CRu2SiW3(211) slab [Fd-3m] / DFT (r2SCAN) / specific surface energy 2.74 J/m²
B7CdHgTi4Zn2(0001) slab [P-3m1] / DFT (r2SCAN) / electron work function 4.25 eV
MgO6Y2Zr [P21/c] / DFT (r2SCAN) / ε_inf 4.09 / lowest optical phonon frequency at Γ 90 cm⁻¹ / highest zone-centre vibrational frequency including the LO shift 695 cm⁻¹
Ge3Nd2Pr3(11-22) slab [P63/mcm] / DFT (r2SCAN) / specific surface energy 0.95 J/m²
H6N4O13 [P-1] / r²SCAN+rVV10 / shear modulus μ 5 GPa / modulus of elasticity in tension 13 GPa
Ba13Bi11O36 [P-1] / DFT (r2SCAN) / mass per unit volume 7.71 g/cc / decomposition energy (negative if stable) 2 meV atom⁻¹ / E_coh per atom 4.60 eV atom⁻¹ / N(EF) 0.13 per eV per atom
YAsO4 [P21/c] / derived from a search for surface states (r²SCAN) / semi-local surface gap normalised to the bulk value, Eg,surf/Eg,bulk 94 %
B-tantala(010) slab / DFT (r2SCAN) / specific surface energy 1.17 J/m²
Al31GaSb38(02-21) slab [R3] / r²SCAN+rVV10 (remark: may be polar) / specific surface energy 0.83 J/m²
La3S7Ta [P63], substitutional Ca on the La site (CaLa) / the study of a defect (r²SCAN, along one configuration coordinate) / RT width of the acceptor PL band 0.37 eV / defect electron-phonon coupling strength (Huang-Rhys S) 19.1
YGeS [P4/nmm] / r²SCAN+rVV10 / bulk modulus B0 89 GPa
MgGa2Hf2Se8 [P-3m1] / r²SCAN+rVV10 / net magnetization 0.00 Bohr magnetons per atom
Ti7Sn16OsO48 [Cmmm] / hybrid DFT (HSE06) / E_form -2.06 eV atom⁻¹
CuO3Ta(10-10) slab [R-3c] / DFT-PBEsol / specific surface energy 0.62 J/m²
Ge2SiTi3(230) slab [Pnma], slab: large / BEEF-vdW, on RPBE's structures / E_ads(H) from BEEF-vdW -0.10 eV / E_ads(N) from BEEF-vdW -1.06 eV / ΔE_H* − ΔE_N* from BEEF-vdW 0.96 eV
Ru3SeS5 [P21] / hybrid DFT (HSE06) / calculated E_gap 1.56 eV
rock-salt BaTe [Fm-3m] / hybrid DFT (HSE06) / calculated min. direct gap 2.71 eV / calculated band-gap energy (incl. SOC) 2.01 eV
Hf2O6Ti [P42/mnm] / DFT (r2SCAN) / E_form -3.59 eV atom⁻¹
MnNi2O3 [Fm-3m] / hybrid DFT (HSE06) (remark: the magnetic order is undecided) / largest atomic magnetic moment 4.23 μ_B / saturation magnetisation μ_0M_s 0.60 T / E(lowest non-FM order) − E(FM) -61 meV per magnetic atom
Mn2N16ThU7 [P4mm] / DFT (r2SCAN) / E_form -1.46 eV atom⁻¹
HfZrN2 [P63/mmc] / DFT (r2SCAN) / mass per unit volume 10.45 g/cc / decomposition energy (negative if stable) 61 meV atom⁻¹ / E_coh per atom 7.32 eV atom⁻¹ / N(EF) 0.15 per eV per atom
diphosphorus pentoxide (P2O5) [P41212] / DFT (r2SCAN) / net magnetization 0.00 Bohr magnetons per atom
CuO3ScZn [R3m] / DFT (r2SCAN) / bulk modulus B0 150 GPa
Sr8Sb5Br [I-4] / r²SCAN+rVV10 / shear modulus μ 21 GPa / modulus of elasticity in tension 51 GPa
monoclinic lithium metavanadate / DFT-PBEsol / mass per unit volume 3.03 g/cc / decomposition energy (negative if stable) 6 meV atom⁻¹; vs experiment: density 3.005 g/cm³ (single crystal, Archimedes)
BNiRh2Y [P4/mmm] / DFT (r2SCAN) / mass per unit volume 8.70 g/cc / decomposition energy (negative if stable) -23 meV atom⁻¹ / N(EF) 0.05 per eV per atom
Be16Cu4GePt3 [R3m] / DFT (r2SCAN) / mass per unit volume 7.76 g/cc / decomposition energy (negative if stable) 59 meV atom⁻¹ / E_coh per atom 4.37 eV atom⁻¹ / N(EF) 0.11 per eV per atom
Ba4Bi2O [I4mm] / DFT (r2SCAN) / V/N 37.9 Å^3/atom
Bi3CsHf12In3 [C2/m] / r²SCAN+rVV10 / calculated E_gap 0.00 eV
Si5O(AsO4)6 [R-3], pH: 7 / a Pourbaix diagram (r²SCAN, with tabulated energies of ions and oxides) / aqueous decomposition free energy ΔG_pbx at 1.23 V and pH 7 0.19 eV atom⁻¹ / proportion of atoms other than O and H forming aqueous or gaseous species at 1.23 V and pH 7 100 % / volume of O-bearing solid corrosion products normalized to the volume of material consumed (pH 7, 1.23 V) 0.0
F5LiPtRb2 [P4/mmm] / r²SCAN+rVV10 / mass per unit volume 5.70 g/cc / decomposition energy (negative if stable) 69 meV atom⁻¹ / E_coh per atom 4.04 eV atom⁻¹
Si4TaW(110) slab [P4/mmm] / DFT (r2SCAN) / specific surface energy 2.40 J/m²